1. Cu2 Hf1 Pt1 (space group #123): LDA mean atomic volume 14.3 Å3/atom
2. B1 Ni2 (space group #140), [001] axis strained uniaxially by +1.2%: PET-OMAD-S (machine-learned potential) strain energy E_s 1.003 meV atom⁻¹, uniaxial stress (+ tensile, − compressive) 3.146 GPa
3. CdZn3O4 (space group Amm2): PBEsol lowest optical phonon frequency at Γ (imaginary shown as negative) 37.11 cm^-1, mean phonon thermal conductivity κ_ph at a temperature of 300 K 7.316 W/mK, isotropic average of the lattice thermal conductivity tensor at 300 K in the absence of isotopic disorder 7.537 W/mK
4. Mo1 V1 (space group #129): optPBE-vdW lowest optical phonon frequency at Γ (imaginary shown as negative) 148.1 cm^-1
5. B1 Cu1 In1 Rh2 (space group #123): r²SCAN density of states N(E) averaged over approximately E_F ± 0.2 eV 0.244 states/eV per atom, Drude plasma energy ħω_p averaged over directions 4.625 eV, ab-plane unscreened plasma frequency 3.954 eV, c-axis Drude plasma frequency 5.736 eV, ρ_0λ averaged over transport directions 15.92 10⁻¹⁶ Ω m², bulk resistivity × MFP, basal plane 21.70 10⁻¹⁶ Ω m²
6. B4 Cl3 F1 Se4 (space group #38): HSE06+D3 mean atomic volume 25.5 Å3/atom
7. Ca1 Hf1 Ir2 Nb1 (space group #119), lattice parameters set to CaTiNbIr2 values: revTPSS density of states N(E) averaged over approximately E_F ± 0.2 eV 0.533 states/eV per atom
8. As4 Cu2 Mg2 Sr3 (space group #164): r²SCAN harmonic average of the effective mass of holes over crystal directions 0.157 mₑ
9. Ag1 Cr4 Ni1 Se8 (space group #216): OFR2 (remark: doubtful) magnetic moment per atom 0.68 μB per atom
10. S5 Se1 Ta1 Ti2 (space group #156): rVV10 formation energy -1.19 eV atom⁻¹
11. Ca1 Mg3 Se4 (space group #8): MACE-MPA-0 (machine-learned potential) Debye temperature derived from elastic moduli 212.4 K
12. Mo1 Si1 Ta1 (space group #189): MS2 density of states N(E) averaged over approximately E_F ± 0.2 eV 0.342 states/eV per atom
13. BaMgSbF (space group P4/nmm): r²SCAN lowest optical phonon frequency at Γ (imaginary shown as negative) 63.39 cm^-1, average high-frequency dielectric constant 6.264, static refractive index n(0) averaged over directions 2.503
14. Cs1 K2 Rb1 Se2 (space group #99): OFR2 computed energy gap 2.18 eV
15. ZrZn2Ge (space group P4/mmm): PBEsol resistivity ρ at 300 K 10.3 micro-ohm cm
16. Au1 La2 Pt1 (space group #166): PBEsol mean atomic volume 27.5 Å3/atom
17. C2 Hf2 Ta1 (space group #166): HSEsol mean atomic volume 13.8 Å3/atom
18. YCu2GeSi (space group I4mm): AM05 density of states N(E) averaged over approximately E_F ± 0.2 eV 0.229 states/eV per atom, G_H 71.53 GPa, Young's modulus (Voigt–Reuss–Hill average) 180.2 GPa, c11 215.9 GPa, c12 57.61 GPa, c13 92.26 GPa
19. Al1 F1 O4 Si1 Sr1 (space group #15): r²SCAN (remark: doubtful) harmonic average of the effective mass of holes over crystal directions 2.063 mₑ
20. anatase (TiO2), [100] axis strained uniaxially by -0.75%: PET-MAD-S 1.6+D3(BJ) (machine-learned potential) mean atomic volume 11.2 Å3/atom [observed: unstrained TiO2 (I41/amd): volume 11.35 Å³/atom (298 K, diffraction)]
21. AlBP2 (space group P3m1), at 5 GPa: LC-ωPBE (remark: doubtful: the step to a band edge, which was taken from another method's bands, may not hold here) computed energy gap 5.45 eV
22. Mo1 P1 Ru1 (space group #189): r²SCAN (remark: doubtful) phonon-limited basal-plane resistivity at 300 K 137.1 micro-ohm cm, phonon-limited electrical resistivity ρ_c at 300 K 130.4 micro-ohm cm, e-ph coupling constant 1.114, electron mean free path λ (300 K) 1.203 nm
23. Fe1 Na2 O2 (space group #164): PBEsol (remark: not the ground state) lowest optical phonon frequency at Γ (imaginary shown as negative) 118.0 cm^-1
24. Al2 Mo3 Nb2 Ta1 (space group #5): PBEsol (remark: without LO-TO splitting) highest Γ-point phonon frequency 325 cm^-1